In2AlGaSe6 (R3) was studied in PBE+D3(BJ) (remark: doubtful), where its mean density of states in a window of roughly ±0.2 eV centred on E_F equals 0.015 states/eV per atom.
Within PBE, VTaBe2C2 (P-6m2, hexagonal) (on the lattice of Be2TaVB2) is found to have a mean density of states in a window of roughly ±0.2 eV centred on E_F of 0.477 states/eV per atom.
Within PW91, HfWO4 (Cmmm, orthorhombic) (at 8 GPa) is found to have a mean density of states in a window of roughly ±0.2 eV centred on E_F of 0.725 states/eV per atom.
Within PW91, Rh (rhodium metal) (Fm-3m, cubic) is found to have a mean density of states in a window of roughly ±0.2 eV centred on E_F of 1.393 states/eV per atom, a ⟨v_F⟩ of 5.804 10⁵ m/s, a VRH shear modulus G of 146.6 GPa, an aggregate Young's modulus Y (VRH) of 368.4 GPa, a C11 of 400.5 GPa and a C12 of 178.8 GPa. As measured, it has a shear modulus of 150 GPa (fcc), a Young's modulus of 378 GPa (fcc, 293 K, dynamic), a C11 of 412.6 GPa (single crystal, 300 K) and a C12 of 194 GPa (fcc, 300 K).